Simulation summary

Al2 As1 Ga1 P2 [P3m1, No. 156], (11-20)-oriented surface, 7.9 Å thick by DFT-LDA (remark: doubtful: it includes the strain energy of another functional's geometry) -> γ_surf 1.0 J/m^2
C5 Nb2 Si3 [Imm2, No. 44] by r2SCAN meta-GGA -> density of states within about 0.4 eV of the Fermi energy 0.475 states/eV per atom
HfTiZr2O8 [C222] by MACE-MPA-0+D3(BJ) (machine-learned potential) -> V/N 14 Å3/atom
ordered Zr0.5Ti0.5S2 [P21212, No. 18] by DFT (PBE) -> K0 54 GPa
C1 Cl2 N2 Sr2 [C2/m, No. 12], (100)-oriented surface, 4.8 Å thick by DFT (PBEsol) -> electron affinity 1.7 eV
Ga2CO [P3m1] by DFT (PBE) -> frequency of the lowest Γ-point optical mode (negative values denote imaginary frequencies) 113.4 cm^-1
6H-ZnS, neutral vacant S site (VS) (site 1 of 3), supercell size: 36 atoms, chemical potential limit: S-rich by DFT (PBE) -> defect formation enthalpy ΔHf 3.5 eV
Cu2 Sb1 [P4/nmm, No. 129], neutral vacant Cu site (VCu) (9-fold site), supercell size: 24 atoms, chemical potential limit: Sb-rich by PBE+D3(BJ) (remark: doubtful: it includes the strain energy of another functional's geometry) -> defect formation enthalpy ΔHf 0.4 eV
ordered Zr0.5Ti0.5Cu [Cm, No. 8], Li substitutional on Cu (LiCu) (site 1 of 3), 1 in every 12 substituted by r2SCAN meta-GGA (remark: doubtful: it includes the strain energy of another functional's geometry) -> substitution energy 1.1 eV
Bi1 Pd1 Sb1 [P-1, No. 2], (100)-oriented surface, 8.0 Å thick by DFT (PBE) -> work function φ 4.5 eV
C3 Ti4 [C2/m, No. 12], neutral vacant C site (VC) (5-fold site), +3% biaxial strain in the (10-10) plane, 28-atom supercell by DFT (PBEsol) -> average outward displacement of the defect's nearest neighbors 0.018 Å, largest host-atom relaxation distance 0.323 Å
Nb3 W1 [Fm-3m, No. 225], (110)-oriented surface, 4.6 Å thick by PW91 (remark: doubtful: it includes the strain energy of another functional's geometry) -> γ_surf 2.3 J/m^2
Si-I by DFT (PBEsol) -> V/N 20 Å3/atom; vs expt.: volume 20.02 Å³/atom (diffraction)
ordered Sn0.5Ge0.5O2 [P21/c, No. 14], (001)-oriented surface, 10.2 Å thick by DFT (PBEsol) -> average nearest-neighbour interatomic distance 1.880 Å, extent of the slab's atomic coordinates along the surface normal 9.369 Å, shortest interatomic distance 1.770 Å
gahnite (ZnAl2O4), neutral vacant Zn site (VZn), 28-atom supercell, referenced to the pure elements by LAK (remark: doubtful: it includes the strain energy of another functional's geometry) -> defect formation enthalpy ΔHf 7.1 eV
La4Pb3 [I-43d] by DFT (PBEsol) -> density of states within about 0.4 eV of the Fermi energy 0.691 states/eV per atom
1T-TiSe2, Al substitutional on Ti (AlTi), 1 in every 9 substituted by PBE+D3(BJ) -> density of states within about 0.4 eV of the Fermi energy 0.293 states/eV per atom
ordered Na0.5Li3.5B2O5 [P1, No. 1] by DFT (PBE) -> electron effective mass m* 0.69 mₑ
ordered Zn0.75Cd0.25Cl2 [R-3m, No. 166], sheet, layer count 1 by r2SCAN+D3(BJ) -> cleaving energy 0.2 J/m^2
Au5 Ca1 [F-43m, No. 216], neutral vacant Ca site (VCa), supercell size: 24 atoms, chemical potential limit: Ca-rich by r2SCAN meta-GGA -> defect formation enthalpy ΔHf 3.3 eV
α-PbO2-type SnO2 [Pbcn], (001) surface, 13.1 Å film by DFT (PBE) -> electron affinity 6.6 eV; vs expt.: SnO2 (rutile, P42/mnm): electron affinity 4.5 eV (approximate, from conduction band minimum versus vacuum)
zinc blende HgTe by PET-OMAD-S (machine-learned potential) -> K0 37 GPa; vs expt.: bulk modulus 43 GPa (zincblende)
SnSiO4 [P-421m], (100) surface, 6.8 Å film by HSE06@PBE -> IP 9.1 eV
Ir1 O4 W1 [P21/c, No. 14], (001)-oriented surface, 5.2 Å thick by DFT (PBEsol) -> γ_surf 0.8 J/m^2